Computed values

## rock-salt TiN (Fm-3m), neutral Ti vacancy, 32-atom cell, N-rich
PBEsol results
remark: doubtful
defect formation energy: 0.02 eV

## yavapaiite-type BaGeP2O8 (C2/m), F_O center (4-fold site), sublattice concentration 1/24
PBEsol results
lattice constant a: 8.064 Å
lattice constant b: 5.189 Å
lattice constant c: 7.696 Å
mean distance from the doped site to its nearest neighbour: 1.629 Å
change in volume per atom: 2.513 %

## Nb2W2Te3Se5, sheet
PBEsol results
remark: doubtful
ionization potential: 5.25 eV

## AlGaPAs (R3m)
PBE results
volume: 22.2 Å³ per atom

## SnPtS4 (C2/m), two-dimensional structure, number of layers: 2
PBE+D3(BJ) results
mean distance to the nearest neighbour: 2.429 Å
height between the outermost atoms: 8.273 Å
mean spacing of the layers: 5.447 Å

## HfMoN2 (P-6)
MACE-MPA-0 (machine-learned potential) results
bulk modulus: 249 GPa

## lithium sodium carbonate (C2/m)
PBE results
remark: doubtful
hole mass (harmonic mean over directions): 2.480 m_e

## θ-CuGa2 (P4/mmm)
PBEsol results
energy of formation: -0.10 eV per atom

## alpha-Zr (P63/mmc), Hf substituting for Zr, 6.25% Hf
r2SCAN results
density of states within about 0.4 eV of the Fermi level: 0.946 states/eV per atom

## β-mercury sulfide(110) slab (F-43m), 8.4 Å thin film
Stillinger-Weber (force field) results
surface energy: 0.66 J/m²

## Pt8SiGe3 (P4/mmm)
PET-OMAD-S (machine-learned potential) results
shear modulus (Hill average): 55.13 GPa
Young's modulus (Hill average): 151.2 GPa
highest zone-centre vibration of the computed cell: 355.9 cm⁻¹
Poisson's ratio (Hill average): 0.371
longitudinal speed of sound in a polycrystal: 4.169 km/s
transverse speed of sound in a polycrystal: 1.885 km/s

## Zr6CN3 (R3), F_N center (site 1 of 3), sublattice concentration 1/9
SevenNet-0 (machine-learned potential) results
substitution energy: -0.50 eV

## LuRu2Si2(100) slab (I4/mmm), 4.2 Å thin film
PBEsol results
work function: 4.27 eV

## RuNi2Si6 (Immm), (110) surface, 9.5 Å film
PBE results
work function: 5.02 eV

## Ti3CN2 (P21/m), (100) surface, 5.2 Å film
PBE results
surface energy: 2.90 J/m²

## TiPdSi2 (Pmc2_1)
optB88-vdW results
theoretical band gap: 0.00 eV

## TaSi2 (P3112)
PBE results
density of states within about 0.4 eV of the Fermi level: 0.302 states/eV per atom

## ordered Si0.5Ge0.25Sn0.25(11-20) slab (R3m), film thickness: 8.2 Å, termination: H
PBE results
ionization potential: 4.60 eV

## dicesium trisulfide(100) slab (Cmc2_1), 11.7 Å thin film
PBE results
electron affinity: 2.74 eV

## Fe4Ni (I4/m)
EAM (force field) results
elastic constant C44: 176.4 GPa
Poisson's ratio (Hill average): 0.324
longitudinal speed of sound in a polycrystal: 6.304 km/s
transverse speed of sound in a polycrystal: 3.220 km/s
elastic Debye temperature: 476.6 K

## Pb2SeTe (R-3m), (11-20) surface, 8.9 Å film
PBEsol results
mean distance to the nearest neighbour: 2.905 Å
distance between the film's outermost nuclei: 6.929 Å
shortest distance between two atoms: 2.857 Å

## Al2PSb (P-4m2), neutral Al-on-P antisite, 32-atom cell, from the pure elements
MACE-MPA-0+D3(BJ) (machine-learned potential) results
defect formation energy: 2.57 eV

## ThFeB4 (Cmmm)
PBEsol results
net moment: 0.06 μB per atom

## titanium oxybromide (Pmmn)
rev-vdW-DF2 results
volume: 17.9 Å³ per atom
lab value: volume = 18.77 Å³/atom (diffraction)